## cubic VNiSi [F-43m]
PBE results
density of electronic states g(E) within roughly 0.2 eV on either side of the Fermi level: 1.330 states/eV per atom
Fermi velocity averaged over the Fermi surface: 1.344 10⁵ m/s
spin polarisation in the vicinity of the Fermi level: 83.84 %
largest local magnetic moment (spin contribution): 0.789 μB

## orthorhombic CaZn2 [Imma], P = 3 GPa
LDA results
density of electronic states g(E) within roughly 0.2 eV on either side of the Fermi level: 0.479 states/eV per atom

## Bi2Sb2As3Br3 [Cm], -3.6% uniaxial strain along [010], other dimensions held
PBE+D3(BJ) results
density of electronic states g(E) within roughly 0.2 eV on either side of the Fermi level: 0.274 states/eV per atom
strain energy: 7.013 meV atom⁻¹
σ (uniaxial, tension positive): -2.175 GPa

## trigonal WSn2S6 [P-3m1]
PBE results
density of electronic states g(E) within roughly 0.2 eV on either side of the Fermi level: 0.207 states/eV per atom

## tetragonal SiSn [I-4m2]
r²SCAN results
density of electronic states g(E) within roughly 0.2 eV on either side of the Fermi level: 0.376 states/eV per atom
Fermi velocity averaged over the Fermi surface: 12.87 10⁵ m/s

## hexagonal CuZnO2 [P-6m2]
PBEsol results
density of electronic states g(E) within roughly 0.2 eV on either side of the Fermi level: 0.519 states/eV per atom
Fermi velocity averaged over the Fermi surface: 2.898 10⁵ m/s
largest local magnetic moment (spin contribution): 0.037 μB

## monoclinic HfTaPd2Si4 [Pm], +2% (100) biaxial strain, out-of-plane dimension fixed
r²SCAN results
density of electronic states g(E) within roughly 0.2 eV on either side of the Fermi level: 0.289 states/eV per atom
strain energy: 11.26 meV atom⁻¹
mean biaxial stress (tension positive): 5.448 GPa

## rhombohedral ZnGeS3 [R3m]
LDA results
density of electronic states g(E) within roughly 0.2 eV on either side of the Fermi level: 0.265 states/eV per atom

## CoCuSi2As2 [R3m]
PBE results
density of electronic states g(E) within roughly 0.2 eV on either side of the Fermi level: 0.552 states/eV per atom

## NiAs-type MoN [P63/mmc]
SCAN results
density of electronic states g(E) within roughly 0.2 eV on either side of the Fermi level: 0.460 states/eV per atom
Fermi velocity averaged over the Fermi surface: 7.212 10⁵ m/s

## rhombohedral TaNb3N4 [R-3m], P = 8 GPa
revTPSS results
density of electronic states g(E) within roughly 0.2 eV on either side of the Fermi level: 0.422 states/eV per atom

## Pt2AgCu5 [Cmmm], +0.75% biaxial strain in the (010) plane
LDA results
remark: doubtful
density of electronic states g(E) within roughly 0.2 eV on either side of the Fermi level: 0.376 states/eV per atom

## orthorhombic PdPtSn8 [C222], [100] axis strained uniaxially by +3%
r²SCAN results
remark: doubtful
density of electronic states g(E) within roughly 0.2 eV on either side of the Fermi level: 0.360 states/eV per atom
strain energy: 5.036 meV atom⁻¹

## γ-Nb4N3
SCAN results
density of electronic states g(E) within roughly 0.2 eV on either side of the Fermi level: 0.349 states/eV per atom

## Ni3Ag3Sn2 [Pm], +3.6% biaxial strain in the (001) plane, other dimensions held
PBE results
density of electronic states g(E) within roughly 0.2 eV on either side of the Fermi level: 0.533 states/eV per atom
strain energy: 24.93 meV atom⁻¹
mean biaxial stress (tension positive): 6.169 GPa

## W2Mo5 [C2/m], -1% uniaxial strain along [001]
WC results
density of electronic states g(E) within roughly 0.2 eV on either side of the Fermi level: 0.568 states/eV per atom
strain energy: 1.654 meV atom⁻¹
σ (uniaxial, tension positive): -3.466 GPa

## Mn2Co4SiSb [R-3m]
LDA (VWN) results
density of electronic states g(E) within roughly 0.2 eV on either side of the Fermi level: 0.748 states/eV per atom
spin polarisation in the vicinity of the Fermi level: -26.81 %
largest local magnetic moment (spin contribution): 2.892 μB

## orthorhombic CuSn4 [Ccce], +3% (010) biaxial strain, out-of-plane dimension fixed
PBEsol results
remark: doubtful
density of electronic states g(E) within roughly 0.2 eV on either side of the Fermi level: 0.522 states/eV per atom

## tetragonal Ca2ZrRuO6 [P4/mmm], in the unit cell of Sr2ZrRuO6
AM05 results
density of electronic states g(E) within roughly 0.2 eV on either side of the Fermi level: 0.489 states/eV per atom

## hexagonal ZrMoN2 [P-6m2]
LDA results
density of electronic states g(E) within roughly 0.2 eV on either side of the Fermi level: 0.438 states/eV per atom
Fermi velocity averaged over the Fermi surface: 2.442 10⁵ m/s

## rhombohedral TiFe3O6 [R3]
PBE results
density of electronic states g(E) within roughly 0.2 eV on either side of the Fermi level: 0.682 states/eV per atom
spin polarisation in the vicinity of the Fermi level: -66.71 %
largest local magnetic moment (spin contribution): 3.680 μB

## CsCl-type AlPd, [110] axis strained uniaxially by -1.6%
r²SCAN results
density of electronic states g(E) within roughly 0.2 eV on either side of the Fermi level: 0.296 states/eV per atom

## NbWSe4, two-dimensional (2D) nanosheet, biaxial strain ε∥ = +1.5%
r²SCAN results
density of electronic states g(E) within roughly 0.2 eV on either side of the Fermi level: 0.478 states/eV per atom

## Zr4C3N [R-3m], -1.5% biaxial strain in the (0001) plane
vdW-DF2 results
density of electronic states g(E) within roughly 0.2 eV on either side of the Fermi level: 0.180 states/eV per atom
strain energy: 8.884 meV atom⁻¹
mean biaxial stress (tension positive): -7.105 GPa

## WC-type molybdenum monophosphide, -2.4% (0001) biaxial strain, out-of-plane dimension fixed
revPBE+SOC results
density of electronic states g(E) within roughly 0.2 eV on either side of the Fermi level: 0.355 states/eV per atom
Fermi velocity averaged over the Fermi surface: 6.660 10⁵ m/s

## B2 YZn, under biaxial strain of +2% in the (111) plane
r²SCAN results
density of electronic states g(E) within roughly 0.2 eV on either side of the Fermi level: 0.900 states/eV per atom
Fermi velocity averaged over the Fermi surface: 3.896 10⁵ m/s
strain energy: 7.866 meV atom⁻¹
mean biaxial stress (tension positive): 2.744 GPa

## CuPt [P4/mmm], at 1.5 GPa
vdW-DF2 results
remark: doubtful
density of electronic states g(E) within roughly 0.2 eV on either side of the Fermi level: 0.824 states/eV per atom

## cubic Sc3TiN4 [Pm-3m]
LDA results
density of electronic states g(E) within roughly 0.2 eV on either side of the Fermi level: 0.168 states/eV per atom

## trigonal SnSi4C3Ge2 [P3m1]
GFN1-xTB (tight binding) results
density of electronic states g(E) within roughly 0.2 eV on either side of the Fermi level: 0.206 states/eV per atom

## hexagonal magnesium diboride, P = 9 GPa
r²SCAN results
density of electronic states g(E) within roughly 0.2 eV on either side of the Fermi level: 0.212 states/eV per atom
Fermi velocity averaged over the Fermi surface: 8.941 10⁵ m/s
polarization-averaged intraband plasma energy: 7.377 eV
free-carrier plasma energy in the ab plane: 7.446 eV
Drude plasma frequency for light polarized along c: 7.236 eV
directionally averaged resistivity–mean free path product: 8.814 10⁻¹⁶ Ω m²
observed: MgB2 (P6/mmm): plasma energy = 6.3 eV (roughly, along c, from the spectral weight below 1.7 eV, at room temperature, by ellipsometry and reflectivity, on a single crystal); MgB2 (P6/mmm) at ambient pressure: plasma energy = 6.3 eV (in the basal plane, 295 K, ellipsometry and reflectivity)

## tantalum disulphide, two-dimensional (2D) nanosheet
PBEsol results
density of electronic states g(E) within roughly 0.2 eV on either side of the Fermi level: 0.492 states/eV per atom
mean 2D Young's modulus: 103.0 N/m

## Ag3Ni2In [P-6m2], +1% biaxial strain in the (0001) plane
r²SCAN results
density of electronic states g(E) within roughly 0.2 eV on either side of the Fermi level: 0.580 states/eV per atom
mean biaxial stress (tension positive): 1.565 GPa